{"compound": "Y2RePt3Si4", "space_group": "P-4m2", "method": "HSE12", "density of states within about 0.2 eV of the Fermi energy [states/eV per atom]": 0.242}
{"compound": "RuNiCu₃Al₅", "space_group": "No. 99", "method": "BEEF-vdW", "calculated VBM–CBM gap [eV]": 0.00}
{"compound": "TiOCl (titanium(III) oxychloride)", "space_group": "No. 59", "system": "-2.25% axial strain in the [010] direction", "method": "r²SCAN+D3(BJ)", "atomic volume [Å3/atom]": 15.9, "measured": "unstrained TiOCl (Pmmn): volume 17.14 Å³/atom (diffraction)"}
{"compound": "YbNi₂As₂", "space_group": "No. 139", "system": "under biaxial strain of +2% in the (100) plane", "method": "MS-B86bl", "remark": "4f levels left out", "calculated VBM–CBM gap [eV]": 0.00}